Computed values

eta-Ti₄Zn₂N / r2SCAN meta-GGA / r2SCAN electron-phonon resistivity at 300 K in the lowest-resistivity direction, including any SOC correction 165.53 μΩ cm
CoIn6O12 in R-3 / r2SCAN meta-GGA / ΔEf -1.5 eV per atom
ThOTe in P4/nmm, No. 129, temperature: 600, bands: hse06, doping: 20 / Boltzmann transport at a constant relaxation time (r²SCAN's bands fitted to HSE06's, with spin-orbit coupling) / constant-relaxation-time thermoelectric power for 10²⁰ electrons/cm³ at 600 K -104 uV/K / electron m*_cond at n = 10²⁰ cm⁻³ and 600 K 0.37 m_0 / Nv*K* for electrons (n = 10²⁰ cm⁻³, T = 600 K) 1.1 / n-type PF_max (600 K, τ = 10 fs) 8.4 μW/(cm K²) / peak thermoelectric power factor (PF) for electrons along the most favorable axis at 600 K with a constant relaxation time of 10 fs 11.0 μW/(cm K²) / n-type PF_best/PF_worst at 600 K and the optimal doping for the best axis 3.3
TiTa₄B₆ in Cmmm, No. 65, (151) facet / r2SCAN meta-GGA / E_surf 3.5 J/m^2
Rb₂Sn₂S₃ in P2₁/c, No. 14 / r²SCAN+rVV10 / bulk modulus K 16 GPa
chalcopyrite MgGeAs₂ / HSE06 with spin-orbit coupling where it matters, at 300 K / conduction-band DOS effective mass from HSE06 0.11 m_0
Ru₄Rh₅ in I4/mmm, No. 139 / r2SCAN meta-GGA / atomic volume 14 Å3/atom
DyTh₃Pd₁₂ in P4/mmm, No. 123 / r²SCAN, from the optical spectrum / ħω_p (Drude) 3.43 eV
rhombohedral Bi₂Te₃ in R3̄m, No. 166, temperature: 300 / r²SCAN+rVV10 / phonon thermal conductivity along the c axis at 300 K from r2SCAN Boltzmann transport calculations 0.75 W/(m·K) [experiment: thermal conductivity 0.007 W/(cm K) (along c, 298 K)]
GaRuO₄ in Cmmm, No. 65 / r²SCAN, with independent particles / k_film(248 nm) 1.09 / thin-film refractive index (n) at λ = 248 nm 2.46
LiNbN₂ in Pnma, No. 62 / r2SCAN meta-GGA / ΔEf -1.1 eV per atom
pyrite-type RhSe2 in Pa-3, (110) surface / r2SCAN meta-GGA / vacuum work function 5.2 eV
B3 CaO / HSE06 hybrid DFT / atomic volume 18 Å3/atom [experiment: CaO (Fm-3m): volume 13.92 Å³/atom (300 K, diffraction)]
Bi₃SbTe₆ in R3̄m, No. 166, (0001) facet / r²SCAN+rVV10 / IP 5.5 eV
Nb₂CuSi₂ in Immm, No. 71, (110) facet / r2SCAN meta-GGA / E_surf 1.9 J/m^2
Ca₂GaGeN in P2₁/m, No. 11 / Boltzmann equation in r²SCAN+rVV10 / off-diagonal share of the phonon thermal conductivity at 300 K (r2SCAN including dispersion interactions) 4.13 % / r2SCAN Boltzmann-transport lattice thermal conductivity anisotropy (highest/lowest direction) at 300 K 2.10 / lowest directional κL at 300 K (r2SCAN, phonon BTE) 2.35 W/(m·K) / mode-averaged phonon linewidth normalized by frequency at 300 K in r2SCAN with van der Waals corrections 2.1 % / BTE-calculated mean phonon thermal conductivity κph at 300 K using the r²SCAN functional 3.93 W/(m·K)
CaLaSn₂ in Amm2, No. 38, (001) facet / r2SCAN meta-GGA / E_surf 0.6 J/m^2
Sc2AgSi2 in P4/mbm / DFT (PBEsol) / G-modulus 70 GPa / modulus of elasticity 172 GPa
ScPd₄Al₃ in R3̄m, No. 166, (0001) facet / r2SCAN meta-GGA / E_surf 1.5 J/m^2
Ti₂Ta₂C₃ in C2/m, No. 12 / r2SCAN meta-GGA / ΔEf -0.9 eV per atom
Ca₃Ga₂P₄ in C2/c, No. 15 / HSE06 hybrid DFT / theoretical VBM–CBM gap 1.7 eV
AuBr₂ in C2/m, No. 12 / r²SCAN+rVV10 / site magnetic moment (max.) 0.34 μB / μ_0M_s 0.00 T / spin polarization ratio at the Fermi energy (absolute value) 0.00 % / E(lowest non-FM order) − E(FM) -16 meV per magnetic atom
Pr3GaGe3 in Imm2 / linear response in r²SCAN / dimensionless e-ph coupling constant 0.42
Y₆Se₂S₃ in R3̄m, No. 166 / r²SCAN+rVV10 / crystallographic density Dx 5.10 g/cm3 / signed distance to the hull of all other phases (positive above) 11 meV atom⁻¹ / cohesive energy of the solid 5.70 eV per atom / density of states at the Fermi energy 0.50 per eV per atom
InAlO₃ in P6₃/mmc, No. 194 / r2SCAN meta-GGA / bulk modulus K 208 GPa
Sm₂MnTiO₆ in P2₁/c, No. 14 / r²SCAN+U / G-modulus 77 GPa / modulus of elasticity 201 GPa
K₂Cu₅Te₅ in Cmcm, No. 63 / r²SCAN+rVV10 / G-modulus 15 GPa / modulus of elasticity 38 GPa
Ga2SeS in P-3m1 / r²SCAN+D4 / magnetic moment per atom 0.0 Bohr magnetons per atom
TmMn₆Ge₆ in P6/mmm, No. 191 / r2SCAN meta-GGA / bulk modulus K 136 GPa
InV2O5 in Cmcm / r2SCAN meta-GGA (remark: without scattering by electrons or spins; metallic, and in good metals electrons carry most of the heat; the lattice part leaves out scattering by electrons, so may be too high) / r2SCAN phonon thermal conductivity in the a direction at 300 K from Boltzmann transport theory 5.32 W/(m·K) / lattice thermal conductivity along the b axis at 300 K (BTE, r2SCAN) 3.74 W/(m·K) / phonon thermal conductivity along the c axis at 300 K from r2SCAN Boltzmann transport calculations 4.36 W/(m·K) / isotopically pure average lattice thermal conductivity at 300 K (r2SCAN, BTE) 4.48 W/(m·K) / lattice thermal conductivity along the most conductive direction at 300 K (BTE, r2SCAN) 5.32 W/(m·K)
Mg2VRh5B2 in P4/mbm / r2SCAN meta-GGA (remark: the magnetic order is undecided) / site magnetic moment (max.) 0.66 μB / μ_0M_s 0.00 T / spin polarization ratio at the Fermi energy (absolute value) 0.00 % / E(lowest non-FM order) − E(FM) -2 meV per magnetic atom
MgMo2O4 in Fd-3m, (311) surface / r²SCAN+U (remark: may be polar) / E_surf 1.8 J/m^2